First-principles data

Calculations on hexagonal ordered MnSe0.5Te0.5 (P-6m2, no. 187) ((0001)-plane biaxial strain: -1.2%) with DFT (PBE) (remark: doubtful) yield a N(E) within ~0.2 eV of EF of 0.107 states/eV per atom.

With r2SCAN meta-GGA, we obtain for rock-salt NaBr (Fm-3m, no. 225) a V/N of 26.1 A^3/atom. As measured, NaBr (Fm-3m) has a volume of 26.65 Å³/atom (305 K, diffraction).

With rSCAN, we obtain for TaNbMo2P4 (Amm2) (+3% biaxial strain in the (001) plane) a N(E) within ~0.2 eV of EF of 0.500 states/eV per atom.

With MACE-MPA-0 (machine-learned potential), we obtain for hexagonal InScO3 (P6_3/mmc, no. 194) a GH of 55.64 GPa, a VRH Young's modulus of 147.6 GPa, a single-crystal elastic constant C11 of 229.2 GPa, a single-crystal elastic constant C12 of 144.8 GPa, a single-crystal elastic constant C13 of 81.33 GPa and a single-crystal elastic constant C33 of 212.8 GPa.

With SevenNet-0 (machine-learned potential), we obtain for trigonal Ba2TiNbSe6 (P-3m1, no. 164) (remark: without LO-TO splitting) a maximum zone-center phonon frequency (no LO-TO splitting) of 231 cm-1.

Calculations on rhombohedral BiSb (R3m, no. 160) with DFT-LDA yield a compression modulus of 42 GPa.

With r2SCAN meta-GGA, we obtain for hcp Y (P6_3/mmc, no. 194) (ε_[11-20] = +1.5%, uniaxial) an average lateral strain of -0.376 %.

With DFT (PBEsol), we obtain for monoclinic CoNiGeSi (P2_1/m, no. 11) ((001)-plane biaxial strain: -1.5%) a lattice constant a of 5.113 Å, a b-axis length of 3.189 Å, a cell length c of 5.944 Å, a crystallographic density Dx of 7.481 g/cm³, a mean distance to the closest neighbouring atom of 2.270 Å and a smallest first-neighbour distance of germanium of 2.328 Å.

With DFT (PBEsol), we obtain for monoclinic Sn4Ge3Si5 (Cm, no. 8) ((100)-plane biaxial strain: +1%) a lattice constant a of 10.07 Å, a b-axis length of 4.176 Å, a cell length c of 16.19 Å, a crystallographic density Dx of 4.289 g/cm³, a mean distance to the closest neighbouring atom of 2.480 Å and a smallest first-neighbour distance of germanium of 2.418 Å.

Calculations on tetragonal PtCuAl4 (P4/mmm, no. 123) with PET-MAD-S 1.6 (machine-learned potential) yield a formation energy from the elements of -0.39 eV per atom.

With DFT (PBEsol), we obtain for a two-dimensional crystal of ordered HfS1.5Se0.5 a calculated energy gap of 0.74 eV.

With DFT (PBEsol), we obtain for NaLiNb2O6 (R3) (-1% biaxial strain in the (11-20) plane) an elastic strain energy of 1.814 meV/atom and an avg. in-plane stress (+ = tension) of -2.391 GPa.

Calculations on TaSiC2 (P63mc) (+1.2% biaxial strain in the (0001) plane) with DFT (PBEsol) yield a V/N of 12.4 A^3/atom.

Calculations on tetragonal ordered GaTe0.5S0.5 (P4/mmm, no. 123) (P = 1 GPa) with DFT (PBEsol) yield a lattice constant a of 3.898 Å, a cell length c of 5.502 Å, a crystallographic density Dx of 5.939 g/cm³, a mean distance to the closest neighbouring atom of 2.751 Å and an average of the 6 shortest interatomic distances from the Ga site of 2.755 Å.

With HSE06 hybrid DFT, we obtain for orthorhombic TaSbO5 (Cmcm, no. 63) a calculated Eg (direct) of 2.891 eV.

Calculations on monoclinic SnPS3 (Pc, no. 7) with r²SCAN+rVV10 yield a formation energy from the elements of -0.50 eV per atom.

Calculations on monoclinic RuNiSi2 (P2_1, no. 4) with DFT-LDA yield a compression modulus of 241 GPa.

Calculations on tetragonal Hf2GeSiSe2 (P-4m2, no. 115) with PET-OMat-S (machine-learned potential) yield a GH of 68.65 GPa, a VRH Young's modulus of 167.4 GPa, a single-crystal elastic constant C11 of 199.4 GPa, a single-crystal elastic constant C12 of 59.76 GPa, a single-crystal elastic constant C13 of 66.57 GPa and a single-crystal elastic constant C33 of 127.5 GPa.

With PBE+D3(BJ), we obtain for trigonal WMoS2Te2 (P3m1, no. 156) ((0001)-plane biaxial strain: +1.5%) a V/N of 20.9 A^3/atom.

With DFT (PBE), we obtain for orthorhombic KNaNiF4 (Fmm2, no. 42) ((110)-plane biaxial strain: -2%) a V/N of 14.2 A^3/atom.

Calculations on HfMoN2 (P-3m1) with DFT-LDA (remark: doubtful) yield an average Fermi velocity of 3.546 10⁵ m/s.

Calculations on ZrSe3 (P21/m) (-1% uniaxial strain along [010]) with r²SCAN+D3(BJ) yield a longest Se bond length in the first coordination shell of 2.885 Å and an average lateral strain of 0.223 %.

With r²SCAN+rVV10, we obtain for orthorhombic ordered Mo0.75W0.25Te2 (Imm2, no. 44) ((010)-plane biaxial strain: -2%) a longest Te bond length in the first coordination shell of 2.714 Å and a lattice strain perpendicular to the (010) planes of 1.066 %.

With r2SCAN meta-GGA, we obtain for tetragonal HfSnO4 (P-4m2, no. 115) a hole conductivity effective mass (directional harmonic mean) of 1.691 m0.

Calculations on orthorhombic TiRe (Cmmm, no. 65) with PET-OMat-S (machine-learned potential) (remark: without LO-TO splitting) yield a maximum zone-center phonon frequency (no LO-TO splitting) of 254 cm-1.

With DFT (PBEsol), we obtain for tetragonal RbInS2 (I-42d, no. 122) a calculated energy gap of 1.87 eV.

Calculations on cubic RbSrLaWO6 (F-43m, no. 216) with DFT-LDA yield a calculated energy gap of 2.58 eV.

With optB88-vdW, we obtain for orthorhombic NbW3Se8 (Pmm2, no. 25) (ε_[100] = -3%, uniaxial) a N(E) within ~0.4 eV of EF of 0.272 states/eV per atom.

With rev-vdW-DF2, we obtain for ScGaN2 (R-3m) (remark: doubtful: it includes the strain energy of another functional's geometry) a formation energy from the elements of -1.12 eV per atom.

With DFT (PBEsol), we obtain for HfTiN2F2 (P-4m2) a V/N of 10.5 A^3/atom.

With r2SCAN meta-GGA, we obtain for triclinic RbAgIn2Br8 (P-1, no. 2) (P = 2 GPa) a V/N of 29.2 A^3/atom.

With DFT (PBEsol), we obtain for hexagonal ZrN (P6_3/mmc, no. 194) (biaxially strained by -4.5% in the (0001) plane, cell otherwise fixed) (remark: without LO-TO splitting) a maximum zone-center phonon frequency (no LO-TO splitting) of 697 cm-1.